Compound	Symmetry	System	Functional	Remark	Result	experiment
FeRh3	P63/mmc	-	PBEsol+SOC	not the ground state	magnetic moment per atom 0.84 Bohr magnetons per atom	-
C12H18Cd2Cl4N6Se2	P-1	-	rVV10	-	modulus of rigidity (Hill average) 4.97 GPa; VRH Young's modulus 13.46 GPa; Poisson's ratio (Voigt–Reuss–Hill average) 0.355	-
CdHgZn2S4	P1	-	PET-OMat-S (machine-learned potential)	-	E_form -0.58 eV atom⁻¹	-
Ta6Mo	I4/mmm	at 3 GPa	OFR2	-	density of states within about 0.2 eV of the Fermi energy 1.159 states/eV per atom	-
tetragonal diplatinum silicide	-	+3.6% biaxial strain in the (100) plane, other dimensions held	HSE	-	calculated electronic band gap 0.00 eV	-
Mn4Co3Ni	P4/mmm	-	PET-OMat-S (machine-learned potential)	-	volume 11.8 Å3/atom	-
LaPdAl5	P4/mmm	-	HSE	-	volume 19.5 Å3/atom	-
Fe3Ir3Co8	Cmmm	+1.5% uniaxial strain along [010]	GGA-PBEsol	-	density of states within about 0.4 eV of the Fermi energy 1.280 states/eV per atom; DOS spin polarization near E_F -21.03 %; max. atomic spin moment m_s 2.581 μB; strain energy E_s 1.437 meV/atom; uniaxial stress (tension positive) 2.876 GPa	-
YSF (yttrium fluorosulfide)	P63/mmc	-	LDA	-	volume 18.8 Å3/atom	volume 19.75 Å³/atom (diffraction)
KAlSnPbO6	R3	-	HSE	-	calculated density 6.448 g cm⁻³; average nearest-neighbor distance 2.020 Å; lattice parameter along the a axis 5.413 Å; lattice parameter c 14.86 Å; average distance from the K site to its 6 nearest neighbors 2.631 Å	-
Sr2Mn2OSe2F2	I4/mmm	no spin	HSE	-	calculated electronic band gap 0.00 eV	-
NpCl3 (neptunium trichloride)	P63/m	-	MS0	-	max. atomic spin moment m_s 3.972 μB	-
CaIn2Se4	P-42m	-	GGA-PBEsol	-	calculated direct band gap 1.170 eV	-
Au6CuAl2	C2/m	+1.2% biaxial strain in the (001) plane	EAM (force field)	-	strain energy E_s 1.227 meV/atom; mean in-plane normal stress in the tension-positive convention 1.038 GPa	-
Fe2Pd2Ni5	C2/m	+3% biaxial strain in the (010) plane, other dimensions held	HSE	-	density of states within about 0.2 eV of the Fermi energy 0.345 states/eV per atom; DOS spin polarization near E_F -39.19 %; max. atomic spin moment m_s 3.515 μB	-
TiIrCoCu	F-43m	-	MACE-MPA-0 (machine-learned potential)	-	bulk elastic modulus 200 GPa	-